First-principles data

compound & space group & system & theory & remark & result & measured \\
\hline
beta-germanium nitride & - & - & DFT-PBE & without LO-TO splitting & highest zone-center phonon 866 cm⁻¹ & Ge3N4 (Fd-3m): highest zone-centre phonon 856 cm⁻¹ (powder, Raman spectroscopy) \\
Ti2TaC3 & P-6m2 & - & SevenNet-l3i5 (machine-learned potential) & - & formation energy -0.7 eV per atom & - \\
Ni4Co2FeMn & Pmm2 & +4.5% [010]/[001] shear strain & MEAM (force field) & - & energy relative to the unstrained cell 6.516 meV/atom; shear stress 4.128 GPa & - \\
ordered MoS1.5Se0.5 & P-3m1 & P-3m1 ordering, 5% unlike pairs & r²SCAN+rVV10 & doubtful: it includes the strain energy of another functional's geometry & formation energy -1.0 eV per atom & - \\
HfSiO4 & Cmmm & +1.2% biaxial strain in the (001) plane & DFT-PBE & - & volume 11 Å³ per atom & unstrained HfSiO4 (I41/amd): volume 10.73 Å³/atom (diffraction) \\
Cr5Tm2Be2B2 & C2/m & - & DFT-PBE & - & formation energy 0.1 eV per atom & - \\
InTi2CN2 & Cm & uniaxially strained by -1% along [100] & DFT-PBE & - & computed band gap 0.0 eV & - \\
Co2Si & Pnma & spins alternating (010) planes & DFT (LDA) & - & density of states within about 0.4 eV of the Fermi level 1.063 states/eV per atom; largest spin moment on one atom 0.000 μB & - \\
Ag3Cu2Au3 & P-4m2 & (001)-plane biaxial strain: -3% & DFT-PBE & - & strain normal to the (001) plane 4.255 % & - \\
WHf3C4 & R-3m & - & DFT-PBE & - & lattice constant a 3.232 Å; lattice constant c 31.66 Å; density 13.35 g/cm³; mean distance to the nearest neighbour 2.272 Å; shortest distance from C to its first shell of neighbours 2.223 Å; longest distance from C to its first shell of neighbours 2.312 Å & - \\
ordered Hf0.75Ti0.25Ge & Cmmm & - & DFT-r2SCAN & doubtful: it includes the strain energy of another functional's geometry & formation energy -0.6 eV per atom & - \\
AlIn6As5Sb2 & Cm & uniaxially strained by +0.5% along [010] & DFT-PBEsol & - & energy relative to the unstrained cell 0.153 meV/atom; uniaxial stress, positive in tension 0.345 GPa & - \\
MoNbCSi & Pmn21 & - & AM05 & - & computed band gap 0.0 eV & - \\
Ni5PdGeSi5 & Pmm2 & - & MACE-MPA-0 (machine-learned potential) & doubtful & formation energy -0.4 eV per atom & - \\
CdCs2SeSO6 & R3m & - & DFT (LDA) & - & electron effective mass 0.61 electron masses & - \\
Ca2TiSiO6 & P4/mmm & -0.5% uniaxial strain along [110] & DFT-PBEsol & - & computed smallest direct gap 2.421 eV & - \\
hcp copper & P63/mmc & (0001) biaxial strain, ε_∥ = +2%, ε_⊥ = 0 & EAM (force field) & - & energy relative to the unstrained cell 9.293 meV/atom; mean in-plane stress, positive in tension 6.092 GPa & - \\
AlIn2Sc2N5 & R3m & - & PET-OMat-S (machine-learned potential) & without LO-TO splitting & highest zone-center phonon 642 cm⁻¹ & - \\
cubic SbK3 & - & - & SevenNet-l3i5 (machine-learned potential) & - & lowest optical phonon at the zone centre (negative if imaginary) 67.82 cm⁻¹ & - \\
Pt8GeSi7 & Pm & - & SevenNet-l3i5 (machine-learned potential) & without LO-TO splitting & highest zone-center phonon 367 cm⁻¹ & - \\
HfZrPb2O6 & R3m & - & SevenNet-l3i5 (machine-learned potential) & - & elastic Debye temperature 332.8 K & - \\
BAs & P63/mmc & - & rev-vdW-DF2 & - & density 3.863 g/cm³; mean distance to the nearest neighbour 1.958 Å; lattice constant a 3.392 Å; mean distance from the As site to its 3 nearest neighbours 1.958 Å & BAs (zincblende, F-43m): density 5.22 g/cm³ (300 K) \\
ZnSn5Se6 & Cmm2 & - & PET-MAD-S 1.6 (machine-learned potential) & - & lowest optical phonon at the zone centre (negative if imaginary) -46.62 cm⁻¹ & - \\
HfSnO4 & I41md & - & DFT-PBE & - & formation energy -2.6 eV per atom & - \\